1. Ba5Se4Te [I4/m]: PET-OMat-S (machine-learned potential) cell volume per atom 38.8 Å³/atom
2. Ni2CuSn [Fm-3m], -0.75% uniaxial strain along [001]: SevenNet-l3i5 (machine-learned potential) cell volume per atom 13.3 Å³/atom; vs lab value: unstrained Ni2CuSn (Fm-3m): volume 13.05 Å³/atom (diffraction)